Calculated properties

Compound; Space group; Functional; Volume [Å³/atom]; measured
RbIn(SeO3)2; No. 62; r²SCAN; 17; volume = 16.77 Å³/atom (200 K, diffraction)